zircon-type BVO
functional: PET-OMat-S+D3(BJ) (machine-learned potential)
V/N: 14.6 A^3/atom
measured: volume 14.63 Å³/atom (diffraction)

Cu3SbTeS3 in Cm
functional: PET-OMat-S (machine-learned potential)
V/N: 21.7 A^3/atom

Zr$_2$TiV$_6$Mn$_3$ in Immm, orthorhombic
functional: PBEsol
V/N: 13.8 A^3/atom

cobalt phosphosulfide (CoPS) in P2$_1$/c, monoclinic
functional: SevenNet-l3i5 (machine-learned potential)
V/N: 13.5 A^3/atom

Mg2ZnCdS3Se in P4/mmm
functional: PET-OMat-S (machine-learned potential)
V/N: 19.3 A^3/atom

CaAgBi in Pnma, orthorhombic
functional: SevenNet-l3i5 (machine-learned potential)
V/N: 27.3 A^3/atom

Ba2Al3GaO8 in P3
functional: r2SCAN
V/N: 15.1 A^3/atom

Ba$_4$Ca$_4$ZnCd$_3$ in Cm, monoclinic
functional: PBEsol
V/N: 39.0 A^3/atom

Ti$_8$Ta in I4/mmm, tetragonal
functional: r2SCAN+D3(BJ)-ATM
V/N: 17.2 A^3/atom

Na2LaYTe2S2 in P2/m
functional: PBEsol
V/N: 28.6 A^3/atom

Nb$_2$Co$_2$SiGe in P-4m2, tetragonal
functional: OFR2
V/N: 14.7 A^3/atom

Sc$_5$ZrAu$_4$ in P4/mmm, tetragonal
functional: r2SCAN
V/N: 20.3 A^3/atom